Computed values

At the TPSS level, MoSb2 [Pnnm, no. 58] shows a computed E_g of 0.0 eV.
According to SCAN, ZrWC2 [R-3m, no. 166] (remark: doubtful: it includes the strain energy of another functional's geometry) has a ΔH_f of -0.4 eV/atom.
According to PET-OMat-S (machine-learned potential), MgAs2TiS6 [R3, no. 146] has a C44 of 12.05 GPa.
According to DFT-PBEsol, RbLiF2 [C2/c, no. 15] (+2.4% uniaxial strain parallel to [100]) has a distance from lithium to the furthest atom in its first coordination sphere of 1.879 Å and an average transverse strain of -0.610 %.
According to MS2, GeTeO4 [Cmmm, no. 65] (under 15 GPa pressure) (remark: doubtful: the gap is so narrow that the bands may be inverted) has an electron effective mass of 0.77 m0.
According to SevenNet-0 (machine-learned potential), RuNiGe2 [P4/mmm, no. 123] ((001)-plane biaxial strain: +3%) has a lowest zone-centre optic mode frequency (negative when imaginary) of -71.64 1/cm.
At the PET-MAD-S 1.6 (machine-learned potential) level, In2Hf2O7 [C2/m] (at 5 GPa) shows an atomic volume of 14 Å³ per atom.
According to CHGNet 0.3.0 (machine-learned potential), SnC2O6 [C2] (+1.5% shear strain between [001] and [010]) has a strain energy of 0.265 meV/atom and a shear stress of 0.522 GPa.
At the DFT-PBEsol level, TaNb5As2P4 [Imm2, no. 44] ((001)-plane biaxial strain: +0.5%) shows a strain energy of 0.841 meV/atom and an average in-plane stress (σ_xx + σ_yy)/2 (tensile > 0) of 1.859 GPa.
At the DFT-PBE level, Zr3Si3N8 [R-3m] shows a hole conductivity effective mass (directional harmonic mean) of 0.644 m0.
At the revTPSS level, ZrAl [Pm-3m, no. 221] (using the ZrRh cell parameters) shows a DOS within ~0.2 eV of E_F of 1.018 states/eV per atom and an average Fermi velocity of 3.575 10⁵ m/s.
According to DFT-PBE, Sn3GeSi2 [P3m1] (remark: doubtful) has a Hill-averaged shear modulus G_H of 30.52 GPa, a Hill-averaged Young's modulus of 76.64 GPa, a C11 of 95.26 GPa, a C12 of 39.24 GPa, a C13 of 22.93 GPa and a C33 of 110.1 GPa.
According to DFT-PBEsol, Ba2ScNbO6 [P4/mmm, no. 123] (+3% uniaxial strain parallel to [110]) (remark: doubtful) has an electron effective mass of 0.44 m0.
At the rev-vdW-DF2 level, InB3N4 [P-6m2, no. 187] shows a ΔH_f of 0.7 eV/atom.
At the DFT (LDA) level, an isolated sheet of ScInSe2Te shows a computed direct band gap of 1.237 eV.
According to DFT-PBEsol, CdZnO2 [P3m1, no. 156] has a crystallographic density D_x of 6.247 g/cm3, a mean nearest-neighbour distance of 2.018 Å, a unit-cell parameter a of 3.380 Å, a c-axis lattice parameter of 5.636 Å and a mean bond length between the O site and its 4 nearest neighbours of 2.090 Å.
According to DFT-r2SCAN, TaPtSi2 [Pmn21, no. 31] has a DOS within ~0.2 eV of E_F of 0.514 states/eV per atom.
At the DFT-r2SCAN level, TaMn2 Laves phase shows a DOS within ~0.4 eV of E_F of 0.882 states/eV per atom, a near-E_F spin polarization of 26.29 % and a maximum local spin moment of 1.558 μ_B.
At the DFT-PBEsol level, AlB3N2Sb2 [P3m1, no. 156] shows an atomic volume of 13 Å³ per atom.
According to DFT-PBE, GaAlO3 [Cm, no. 8] (shear strain of +1.2% between the [001] and [010] directions) has a mean nearest-neighbour distance of 1.842 Å, a distance from aluminum to the closest atom in its first coordination shell of 1.790 Å and a distance from aluminum to the furthest atom in its first coordination sphere of 2.080 Å.
According to DFT-PBE, an isolated sheet of ZrMoS4 (+2.4% equibiaxial in-plane strain) has a strain energy of 14.54 meV/atom and an avg. in-plane σ_2D (tension > 0) of 2.791 N/m.
At the GW (G0W0 from PBEsol) level, rutile-type ZrO2 shows a computed direct band gap of 5.106 eV. Measurements on ZrO2 (monoclinic, P21/c) find a smallest direct gap of 5.3 eV (electron energy loss spectroscopy).
At the PET-OMat-S (machine-learned potential) level, AlNi2Cu2 [R-3m, no. 166] (remark: without LO-TO splitting) shows an ω_max(Γ) of 368 1/cm.
At the MACE-MPA-0 (machine-learned potential) level, inverse Heusler Mn2CoSb shows an atomic volume of 14 Å³ per atom.